DFT results

When FeCo3Pt2 (space group P2/m, monoclinic) is calculated with DFT-r2SCAN, the volume per atom is 12.7 Å³/atom.

We ran r²SCAN+rVV10 on Zr5VN6 (space group P-3m1) (remark: not the ground state; doubtful) and found that its volume per atom is 11.4 Å³/atom.

When Sn8PbSi (space group I-4) is calculated with DFT-r2SCAN, the volume per atom is 34.1 Å³/atom.

When CsFeF6 (space group R-3m, rhombohedral) is calculated with r²SCAN+rVV10, the volume per atom is 16.4 Å³/atom.

When Cr7Ge (space group Pm-3, cubic) (+0.5% (001) biaxial strain) is calculated with PET-OMat-S (machine-learned potential), the volume per atom is 11.9 Å³/atom.

When La4TeSe3S2 (space group Pm, monoclinic) is calculated with DFT (LDA), the volume per atom is 31.1 Å³/atom.

When Be3Hg2ZnS6 (space group P3m1, trigonal) (-3.6% (0001) biaxial strain) is calculated with DFT-PBEsol, the volume per atom is 17.3 Å³/atom.

When PbFCl-type LaSeF (space group P4/nmm) is calculated with SevenNet-l3i5 (machine-learned potential), the volume per atom is 20.8 Å³/atom.

When In3Sn (space group Pmmn) is calculated with PET-OMAD-S (machine-learned potential) (remark: doubtful: it relaxed to a cell whose proportions differ from the given one's by over 8%), the volume per atom is 25.9 Å³/atom.

We ran BEEF-vdW on Li2InI3 (space group P-4m2, tetragonal) (at a pressure of 4 GPa) and found that its volume per atom is 30.0 Å³/atom.

We ran PET-OMat-S (machine-learned potential) on Ga3NPAs (space group P3m1, trigonal) (at a pressure of 10 GPa) and found that its volume per atom is 16.8 Å³/atom.

When CaHgO2 (space group P63/mmc, hexagonal) is calculated with DFT-r2SCAN, the volume per atom is 17.5 Å³/atom.

When ordered Ga0.75Al0.25N (space group I-42m, tetragonal) (+2.4% (001) biaxial strain) is calculated with PET-MAD-S 1.6 (machine-learned potential), the volume per atom is 11.4 Å³/atom.

We ran DFT-HSE06 on InBr2I (space group P63/mmc, hexagonal) and found that its volume per atom is 50.3 Å³/atom.

We ran DFT-r2SCAN on rocksalt AlN and found that its volume per atom is 8.2 Å³/atom. In experiments on AlN (P63mc), the volume is 10.43 Å³/atom (diffraction).

When NiB (space group C2/m, monoclinic) is calculated with DFT-HSE06, the volume per atom is 8.6 Å³/atom. In experiments on NiB (Cmcm), the volume is 8.02 Å³/atom (diffraction).

We ran DFT-PBEsol on Sr3PbSe4 (space group P4/mmm, tetragonal) (-1% (001) biaxial strain) and found that its volume per atom is 28.9 Å³/atom.

When Ag2HgSnSTe3 (space group Cm, monoclinic) (at a pressure of 2 GPa) is calculated with PET-OMat-S (machine-learned potential), the volume per atom is 30.7 Å³/atom.

We ran DFT-PBEsol on InSnSb (space group P63mc, hexagonal) (uniaxial strain ∥ [0001]: +1.2%) and found that its volume per atom is 29.0 Å³/atom.

We ran LDA+U on DyMn2Si2 (space group I4/mmm, tetragonal) (remark: doubtful: the cell isn't fully relaxed) and found that its volume per atom is 14.9 Å³/atom.

We ran MACE-MPA-0 (machine-learned potential) on BaAu3Ag2 (space group P6/mmm, hexagonal) and found that its volume per atom is 23.0 Å³/atom.

We ran r²SCAN-L on SnGe3 (space group P3m1) and found that its volume per atom is 26.1 Å³/atom.

We ran PET-OMAD-S (machine-learned potential) on CoSi2 (space group I4/mcm) (at 4.5 GPa) and found that its volume per atom is 11.5 Å³/atom. Measurements on CoSi2 (Fm-3m) at ambient pressure find a volume of 12.87 Å³/atom (diffraction).

When Cs2ThI6 (space group P-3m1) is calculated with DFT-r2SCAN, the volume per atom is 49.5 Å³/atom.